{"formula": "tetragonal HfAl2BaO6", "sg": "No. 123", "xc": "DFT (PBEsol)", "computed smallest direct gap [eV]": 2.429}
{"formula": "BeCd2SSe2", "sg": "Imm2", "xc": "GLLB-SC", "computed smallest direct gap [eV]": 2.139}
{"formula": "rhombohedral LiYH2F2", "sg": "No. 160", "xc": "GW (G₀W₀@PBE)", "computed smallest direct gap [eV]": 6.378}
{"formula": "monoclinic ordered Sn0.5Ge0.25Si0.25O2", "sg": "No. 6", "case": "+0.5% biaxial strain in the (001) plane", "xc": "PBE+D3(BJ)", "computed smallest direct gap [eV]": 1.033}
{"formula": "monoclinic LaKC2O6", "sg": "No. 8", "xc": "HSE06@PBE", "remark": "doubtful", "computed smallest direct gap [eV]": 7.837}
{"formula": "trigonal AlBaSiH", "sg": "No. 156", "case": "+3% biaxial strain in the (10-10) plane", "xc": "DFT (PBEsol)", "computed smallest direct gap [eV]": 1.000}
{"formula": "BiSbTe3", "case": "two-dimensional (2D) nanosheet, -3% biaxial strain in its plane", "xc": "PBEsol+D3", "computed smallest direct gap [eV]": 1.160}
{"formula": "monoclinic ordered MoSe0.75Te1.25", "sg": "No. 6", "xc": "HSE06@PBE", "computed smallest direct gap [eV]": 1.226}
{"formula": "In3SbSe6", "case": "two-dimensional (2D) nanosheet, on the lattice of Bi3SbSe6", "xc": "DFT (PBE)", "computed smallest direct gap [eV]": 1.147}
{"formula": "WMoSe4", "sg": "P-6m2", "case": "+2.4% biaxial strain in the (0001) plane", "xc": "PBE0@PBE", "remark": "doubtful: the step to a band edge, which was taken from another method's bands, may not hold here", "computed smallest direct gap [eV]": 2.381, "experiment": "unstrained WMoSe4 (alloy, P63/mmc): smallest direct gap 1.56 eV (optical absorption at room temperature)"}
{"formula": "CsBaI3", "sg": "Pm-3m", "case": "on the lattice of CsPbI3", "xc": "TPSS", "computed smallest direct gap [eV]": 4.061}
{"formula": "cubic FePb2H6", "sg": "No. 225", "xc": "r2SCAN meta-GGA", "computed smallest direct gap [eV]": 1.273}
{"formula": "rhombohedral HfGeO4 (hafnium germanate)", "sg": "No. 166", "case": "on the lattice of HfTiO4", "xc": "HSE06 hybrid DFT", "computed smallest direct gap [eV]": 3.200}
{"formula": "6H-zinc selenide", "sg": "No. 186", "case": "+3% uniaxial strain along [1-100], other dimensions held", "xc": "HSE06+D3(BJ)", "computed smallest direct gap [eV]": 2.358, "experiment": "unstrained ZnSe (F-43m): band gap 2.58 eV (298 K)"}
{"formula": "orthorhombic ordered Zr0.25Ti0.75O2", "sg": "No. 21", "case": "+3.6% shear strain between [100] and [010]", "xc": "HSE06 hybrid DFT", "remark": "doubtful: the cells may differ in a second way, such as a distortion that only some of them made, so their differences needn't come from the stated change", "computed smallest direct gap [eV]": 3.803}
{"formula": "GeSb2S4", "sg": "R3m", "case": "at 1.5 GPa", "xc": "r²SCAN+rVV10", "computed smallest direct gap [eV]": 0.203}
{"formula": "orthorhombic Ag5NS4Cl2", "sg": "No. 38", "xc": "HSEsol", "computed smallest direct gap [eV]": 1.801}
{"formula": "2H-gallium phosphide", "xc": "GW (G₀W₀@PBE)", "computed smallest direct gap [eV]": 2.247, "experiment": "GaP (wurtzite, P63mc): band gap 2.13 eV (nanostructure, 4 K)"}
{"formula": "rhombohedral KNbO3", "sg": "R3m", "xc": "GW (G₀W₀@PBE)", "computed smallest direct gap [eV]": 4.679}
{"formula": "ZrS2 (zirconium disulfide)", "case": "two-dimensional (2D) nanosheet, +1% uniaxial strain along a shortest lattice vector", "xc": "HSE06 hybrid DFT", "computed smallest direct gap [eV]": 2.558}
{"formula": "wolframite-type scandium tantalate", "sg": "No. 13", "case": "-3% biaxial strain in the (001) plane", "xc": "DFT (PBE)", "computed smallest direct gap [eV]": 4.150}
{"formula": "trigonal ordered MgS0.5Se0.375Te0.125", "sg": "No. 156", "case": "+2.25% biaxial strain in the (0001) plane", "xc": "HSE06@PBE", "computed smallest direct gap [eV]": 2.131}
{"formula": "monoclinic TiZr2GeO8", "sg": "No. 8", "case": "+3% biaxial strain in the (100) plane", "xc": "r2SCAN meta-GGA", "computed smallest direct gap [eV]": 3.883}
{"formula": "GaAlAs2", "sg": "P3m1", "xc": "rSCAN", "computed smallest direct gap [eV]": 1.078}
{"formula": "orthorhombic InSc2N3", "sg": "No. 71", "xc": "HSE06 hybrid DFT", "computed smallest direct gap [eV]": 2.843}
{"formula": "Cu3TeS3Cl", "sg": "R3m", "case": "+1.6% biaxial strain in the (0001) plane, other dimensions held", "xc": "DFT (PBE)", "computed smallest direct gap [eV]": 0.791}
{"formula": "NaPd2O3", "sg": "R-3m", "xc": "revTPSS", "computed smallest direct gap [eV]": 0.451}
{"formula": "monoclinic ordered In0.25Ga0.5Al0.25P", "sg": "No. 8", "xc": "MS2", "computed smallest direct gap [eV]": 1.504}
{"formula": "tetragonal Cu2BaPI", "sg": "No. 107", "xc": "PBE0", "computed smallest direct gap [eV]": 2.068}
{"formula": "ZnTe (zinc telluride)", "case": "+1.5% biaxial strain in the (001) plane, other dimensions held", "xc": "GW (G₀W₀@PBE)", "computed smallest direct gap [eV]": 1.741, "experiment": "unstrained ZnTe (F-43m): band gap 2.26 eV (298 K)"}
{"formula": "InSbSeTe2", "case": "two-dimensional (2D) nanosheet", "xc": "HSEsol", "computed smallest direct gap [eV]": 1.150}
{"formula": "rock-salt CsF", "sg": "Fm-3m", "xc": "HSE06@PBE", "computed smallest direct gap [eV]": 7.673}